Computed values

Compound	Space group	Case	Functional	Remark	Result	measured
Na3Cu9P4S16	#115	-	HSE06	-	net spin moment 0.00 μB/atom	-
La2SnO	I-42d	-	r2SCAN	-	enthalpy of formation -1.89 eV/atom	-
LiBaSb	#194	-	r²SCAN+rVV10	-	bulk modulus K 33 GPa	-
HfSi2N4	R-3m	(0001) surface	r2SCAN	-	surface energy 0.07 J/m^2	-
Rb2GeBr4	#62	-	r2SCAN	-	net spin moment 0.00 μB/atom	-
LiAgGa2O4 (01-11)	#164	-	r2SCAN	-	surface energy 1.02 J/m^2	-
NbSiP	#62	-	r2SCAN	-	enthalpy of formation -0.68 eV/atom	-
TaCoGe	#62	-	r2SCAN	-	net spin moment 0.00 μB/atom	-
B5C6N5	#8	-	r²SCAN+rVV10	-	cell volume per atom 8.8 A^3/atom	-
half-Heusler MgPdSb	-	slab: large	RPBE	-	DFT (RPBE) adsorption energy for H* 0.02 eV; CO adsorption energy using the revised PBE functional of Hammer, Hansen and Nørskov -0.74 eV; RPBE ΔΔE_ads (H − CO) 0.76 eV	-
Sn2Nb2O7	#1	-	HSE06	-	calculated bandgap energy 2.01 eV	Sn2Nb2O7 (pyrochlore, Fd-3m): band gap 2.4 eV
Al5C3N (20-21)	#186	-	r2SCAN	may be polar	surface energy 1.87 J/m^2	-
BaGeN2	Cmce	-	PBEsol	-	D_calc 6.08 g cm⁻³; ΔE vs. competing phases -65 meV/atom	-
AlSb	-	H_i	the study of a defect in HSE06 (with r²SCAN's lattice and size correction)	-	HSE06 donor charge transition level below the conduction band minimum 1.00 eV; HSE06 defect acceptor level above the VBM 0.77 eV; deepest defect transition level measured from the nearer of the VBM and CBM (HSE06) 0.77 eV; E_f(H_i⁺, EF = E_VBM) from HSE06 referenced to H2(g) 1.24 eV	-
Ti2Cd2O	#164	-	r2SCAN	-	shear modulus of elasticity 59 GPa; E-modulus 151 GPa	-
Ta3Pd6Hg2	#59	-	r²SCAN+rVV10	-	calculated bandgap energy 0.00 eV	-
Ti2GaAl5Ge	I-4m2	-	r2SCAN	-	net spin moment 0.00 μB/atom	-
Ba2Y3Te6	C2/m	-	r²SCAN+rVV10	-	enthalpy of formation -1.82 eV/atom	-
Hf2CN	#166	-	r2SCAN	-	enthalpy of formation -1.58 eV/atom	-
ordered Ba2.5Sr0.5Fe2O6	#65	O_i	r²SCAN+U	-	binding energy (BE) of one additional O atom 0.45 eV; relaxation volume of one O interstitial 0.9 Å3; net spin moment change of the simulation cell after inserting one oxygen atom 0.00 μB; absolute value of the volume change upon addition of a single oxygen atom 0.9 Å3	-
CsPd2Pt4Si4	#139	-	r2SCAN	-	D_calc 9.62 g cm⁻³; ΔE vs. competing phases 68 meV/atom; cohesion energy 5.18 eV/atom; DOS at the Fermi level 0.24 per eV per atom	-
Ba2CaO2I2	#139	-	HSE06	-	calculated bandgap energy 4.40 eV	-
TiFe5Si2	#166	-	r2SCAN	-	cell volume per atom 11.0 A^3/atom	-
Ca2BiI	#187	-	r²SCAN+rVV10	-	enthalpy of formation -1.28 eV/atom	-
Ti11Mo5N15	#99	-	r2SCAN	-	bulk modulus K 307 GPa	-
BiAsO4	I41/amd	-	a calculation of effective masses (r²SCAN on HSE06's structure, without spin-orbit coupling)	-	energy separation between the highest and second-highest valence bands at the VBM k-point 0.38 eV	-
BiTaO4	P-1	-	HSE06	-	calculated bandgap energy 4.12 eV	band gap 3.06 eV (powder, UV-vis diffuse reflectance)
ScGe2	Fddd	-	r2SCAN	-	enthalpy of formation -0.42 eV/atom	-
Rb2Hf5TaN9	#8	-	r2SCAN	-	enthalpy of formation -1.57 eV/atom	-
ZnTa2N4 (1 0 0)	#227	-	r2SCAN	-	ionization potential (IP) 5.00 eV	-
CrSi2-type NbGe2	-	O_i	r2SCAN	in a cell of 18 atoms	binding energy (BE) of one additional O atom 0.55 eV; relaxation volume of one O interstitial 30.9 Å3	-
Sc6Hf3Ge2C6	C2/m	-	r2SCAN	-	calculated bandgap energy 0.00 eV	-